Computed values

We ran r2SCAN on triclinic Li3SrPd [P-1] and found that its shear modulus is 6.4 GPa and its elastic modulus is 17.4 GPa.

We ran r2SCAN+rVV10 on monoclinic K2TeS4 (22-1) [C2/m] and found that its surface energy is 0.36 J m-2.

When tetragonal HfPdH [P4/nmm] is calculated with the RPA on the volume (on r2SCAN's orbitals), the equilibrium volume V0 within the random phase approximation (RPA) is 12.54 Å^3/atom.

We ran the RPA on the bulk modulus (on r2SCAN's orbitals) on cubic YZr3N4 [Pm-3m] and found that its random phase approximation (RPA) bulk modulus B is 238 GPa.

We ran AMSET (on r2SCAN's bands) on cubic SmHO [F-43m] and found that its electron mobility in the cell is 83.3 cm²/(V s) and its μh in the photovoltaic cell is 20.2 cm²/(V s).

When CaCd2O3 [Imm2] is calculated with HSE06, the calculated min. direct gap is 2.30 eV.

When monoclinic Li5Cu2Fe5O12 [C2] is calculated with r2SCAN+U, the shear modulus is 77 GPa and the elastic modulus is 195 GPa.

When rhombohedral Ta2VC2 [R-3m] is calculated with r2SCAN, the ρ is 12.21 g/cm^3, the energy above the convex hull of competing phases is 66 meV atom⁻¹, the E_coh per atom is 7.79 eV per atom and the total density of states (TDOS) at EF is 0.32 per eV per atom.

We ran r2SCAN on tetragonal Ca2As (101) [I4/mmm] and found that its surface energy is 0.63 J m-2.

We ran diffusion Monte Carlo on cohesion (with LDA's fixed nodes) on triclinic NaC6H3O4N2·2H2O [P-1] and found that its DMC cohesive energy is 4.77 eV per atom.

We ran r2SCAN on HfTiN [Cmmm] and found that its ΔEf is -1.39 eV per atom.

When chalcopyrite CuInTe2 is calculated with r2SCAN+rVV10, the bulk modulus B0 is 52 GPa. Experimentally, it has a bulk modulus of 45 GPa (at room temperature).

When orthorhombic CaCo2Ni3 [Cmmm] is calculated with r2SCAN, the average volume per atom is 13.7 Å^3/atom.

When CsCl-type CsI [Pm-3m] is calculated with r2SCAN, the average volume per atom is 49.0 Å^3/atom. In the lab, it shows a volume of 47.62 Å³/atom (diffraction).

We ran r2SCAN on trigonal ScHf3N2 [P-3m1] and found that its shear modulus is 76 GPa and its elastic modulus is 197 GPa.

We ran derived from r2SCAN and from the RPA on formation and cohesion (on r2SCAN's orbitals) on cubic Ti2Rh6B [Fm-3m] and found that its −ΔHf/V from the RPA is 8.17 kJ/cm³.

We ran r2SCAN+rVV10 on cubic C (111) [Fd-3m] and found that its surface energy is 6.54 J m-2. As measured, it has a surface energy of 5.5 J/m² (diamond, (111) face, cleavage plane).

We ran r2SCAN on orthorhombic Mg3WN4 [Pmn21] and found that its average volume per atom is 12.8 Å^3/atom.

When monoclinic KC3O5N4H [P21/c] is calculated with HSE06, the calculated min. direct gap is 2.56 eV.

When monoclinic FeGe (310) is calculated with r2SCAN, the surface energy is 1.39 J m-2.

We ran PBEsol on monoclinic Li3Sc(BO3)2 [P21/c] (compare: elements) and found that its GGA-PBEsol atomic volume is 9.56 Å^3/atom and its PBEsol formation enthalpy ΔHf at 0 K is -2.648 eV per atom. In experiments on it, the volume is 9.69 Å³/atom (293 K, diffraction).

We ran r2SCAN on hexagonal Co2Ge (10-13) (remark: perhaps lowered by a distortion) and found that its surface energy is 1.47 J m-2.

When alpha-AgF2 is calculated with r2SCAN, the average volume per atom is 13.9 Å^3/atom. As measured, it has a volume of 13.59 Å³/atom (diffraction).

We ran r2SCAN+rVV10 on the (10-3) surface of TiTe3 [P21/m] (remark: perhaps lowered by a distortion) and found that its surface energy is 0.26 J m-2.